When orthorhombic KScF4 (No. 63) is calculated with DFT-r2SCAN, the bulk modulus is 44 GPa.
When tetragonal ThScSb (No. 139) is calculated with DFT-r2SCAN, the bulk modulus is 84 GPa.
We ran DFT-PBE on orthorhombic VRu2Ir5 (No. 65) and found that its bulk modulus is 323 GPa.
When monoclinic Cd2UO5 (No. 15) is calculated with DFT-r2SCAN, the bulk modulus is 113 GPa.
We ran DFT-r2SCAN on Fe2SiP (Pmn21) (no spin) and found that its bulk modulus is 230 GPa.
When tetragonal Sc2NiGa8 (No. 123) is calculated with DFT-r2SCAN, the bulk modulus is 93 GPa.
When orthorhombic CsCuHfSe2S (No. 63) is calculated with DFT-r2SCAN, the bulk modulus is 41 GPa.
When KYPt2As2 (P63/mmc) is calculated with DFT-r2SCAN, the bulk modulus is 66 GPa.
We ran DFT-r2SCAN on orthorhombic TaVBe (No. 74) and found that its bulk modulus is 187 GPa.
When tetragonal Tl2Cu2SnSe4 (No. 132) is calculated with r2SCAN+rVV10, the bulk modulus is 34 GPa.
We ran DFT-PBE on tetragonal Be5B2 (No. 141) and found that its bulk modulus is 155 GPa.
When tetragonal URe4B4 (No. 137) is calculated with DFT-r2SCAN, the bulk modulus is 301 GPa.
When Ni3Sn-type LaAl3 is calculated with DFT-r2SCAN, the bulk modulus is 65 GPa. As measured, it has a bulk modulus of 63 GPa (high-pressure equation of state).
We ran DFT-r2SCAN on hexagonal ThIrSn (No. 189) and found that its bulk modulus is 142 GPa.
When LiScHfS3 (P3m1) is calculated with DFT-r2SCAN, the bulk modulus is 76 GPa.
We ran DFT-r2SCAN on half-Heusler LuPtSb and found that its bulk modulus is 115 GPa.
When monoclinic NaNi3O6 (No. 8) is calculated with r2SCAN+rVV10, the bulk modulus is 78 GPa.
We ran DFT-PBE on hexagonal CuBe3 (No. 194) and found that its bulk modulus is 135 GPa.
When tetragonal RhPd2PtZn4 (No. 139) is calculated with DFT-r2SCAN, the bulk modulus is 180 GPa.
When monoclinic CoMnO3(OH) (No. 6) is calculated with DFT-r2SCAN, the bulk modulus is 215 GPa.
We ran DFT-r2SCAN on Li4TeO5 (I4/m) and found that its bulk modulus is 69 GPa.
We ran DFT-r2SCAN on orthorhombic YNiGaGe2 (No. 65) and found that its bulk modulus is 102 GPa.
We ran DFT-r2SCAN on BaPdP2 (Cmcm) and found that its bulk modulus is 65 GPa.
When trigonal MoGaGe (No. 153) is calculated with DFT-r2SCAN, the bulk modulus is 175 GPa.